Calculations on the (100) surface of WAg in Cmme (7.9 Å film) with v2-sregTM yield a D(E) averaged from about 0.2 eV below to about 0.2 eV above E_F of 0.448 states/eV per atom.
Calculations on the (11-20) surface of Co3Ag2Cu2 in R3m (6.5 Å film) with PBEsol yield a surface energy per unit area of 1.64 J m⁻².
In the lab, AgP2BiSe6 (R-3) shows a volume of 25.30 Å³/atom (293 K, diffraction). Calculations on rhombohedral AgP₂BiSe₆ in R3̄, No. 148 with r2SCAN+D3(BJ) yield a V/N of 25.5 A^3/atom.
With LDA, we obtain for monoclinic SnGeSe₄ in P2/m, No. 10 a calculated bandgap energy of 0.00 eV.
Calculations on monoclinic Zr₂Cu₂Ga₃ in P2₁/m, No. 11 with optB88-vdW yield a D(E) averaged from about 0.4 eV below to about 0.4 eV above E_F of 0.386 states/eV per atom.
Calculations on I_{Se} in monoclinic Ge₂S₃Se in Cm, No. 8 (16.7% I-doped) with r2SCAN+D3(BJ) yield a net spin magnetisation per cell of 1 μB and a largest atomic spin magnetic moment of 0.124 μB.
Calculations on neutral V_{Ta} in tetragonal Ta₂Pt₉Al in P4/mmm, No. 123 (supercell of 24 atoms) with BLYP yield a D(E) averaged from about 0.4 eV below to about 0.4 eV above E_F of 0.467 states/eV per atom.
Calculations on neutral Vac_{N} (next to 6 Nb) in trigonal Nb₃V₂C₂N₃ in P3m1, No. 156 (supercell of 40 atoms) with r2SCAN yield a D(E) averaged from about 0.4 eV below to about 0.4 eV above E_F of 0.484 states/eV per atom.
Calculations on an isolated sheet of orthorhombic Tl₂O₂ClBr in Pmm2, No. 25 (1-layer) with LAK (remark: doubtful) yield an E_vac − E_VBM of 7.83 eV.
Calculations on Sr_{Ca} in tetragonal CaIrAl₄Si₂ in P4/mmm, No. 123 (1 of 4 replaced) with HSE06 yield a D(E) averaged from about 0.4 eV below to about 0.4 eV above E_F of 0.173 states/eV per atom.
Calculations on triclinic Ga₈Te₂Se₅S in P1, No. 1 with r2SCAN+D3(BJ) yield a lattice parameter a of 3.820 Å, a unit-cell parameter b of 6.613 Å and a unit-cell parameter c of 16.69 Å.
Calculations on As substituting for P (site 2 of 2) in Y6P3TeSe2 in P-1 (1 in 9) with MS0 (remark: doubtful: it includes the strain energy of another functional's geometry) yield a ΔE_sub of 0.29 eV.
Calculations on a (010)-oriented surface of orthorhombic RbKC₂ in Pnma, No. 62 (thickness t = 8.6 Å) with SCAN+rVV10 yield an E_vac − E_VBM of 3.71 eV.
With HSEsol, we obtain for the (110) surface of Co2ZnAl3 in P4/mmm (8.1 Å film) a calculated bandgap energy of 0.00 eV.
Calculations on a (110)-oriented surface of tetragonal Ti₄Mo in I4/m, No. 87 (thickness t = 10.1 Å) with EAM (force field) yield a surface energy per unit area of 1.43 J m⁻².
Calculations on the (110) surface of Cr3CN in Cmcm (10.5 Å film) with r2SCAN yield a surface energy per unit area of 2.70 J m⁻².
With PBEsol, we obtain for Cs3Rb2CuSb2 in R-3m a modulus of rigidity (Hill average) of 6.92 GPa, an E_Hill of 18.01 GPa, a C11 of 29.11 GPa, a C12 of 11.29 GPa, a C13 of 4.06 GPa and a C33 of 39.20 GPa.
Calculations on cubic CaCu₃Sn₄O₁₂ in Im3̄, No. 204 with r2SCAN+D3(BJ) yield a calculated largest energy gap near the Fermi level of 1.750 eV and a calculated E_gap (HOMO-LUMO) of 1.750 eV.
Calculations on the (11-20) surface of Fe5Co in P-3m1 (4.0 Å film) with PBEsol+SOC yield a calculated bandgap energy of 0.00 eV.
With TM, we obtain for a (110)-oriented surface of cubic ScAuAgGa in F4̄3m, No. 216 (thickness t = 4.6 Å) a D(E) averaged from about 0.2 eV below to about 0.2 eV above E_F of 0.510 states/eV per atom.
Calculations on a (101̄0)-cut slab of Rh₂In₂Sn (approximately 8 Å thick, indexed in the ordered unit cell, with Al on the outermost In sites) with r2SCAN yield a calculated bandgap energy of 0.00 eV.
With HISS, we obtain for a (101̄1)-oriented surface of rhombohedral CuAl₄ in R3̄m, No. 166 (thickness t = 9.7 Å) a calculated bandgap energy of 0.00 eV.
With PBEsol, we obtain for monoclinic Ca₂Ir₂InSn₃ in Cm, No. 8 a B_0 of 86 GPa.
Experiment gives CuGa0.5Cr0.5O2 (alloy, rhombohedral delafossite, R-3m) a band gap of 2.86 eV (film, 10 K, UV-Vis transmittance). Calculations on monoclinic Cu₂CrGaO₄ in C2/m, No. 12 with DD-r2SCANH yield a calculated largest energy gap near the Fermi level of 2.888 eV, a calculated E_gap (HOMO-LUMO) of 2.888 eV and a largest atomic spin magnetic moment of 2.603 μB.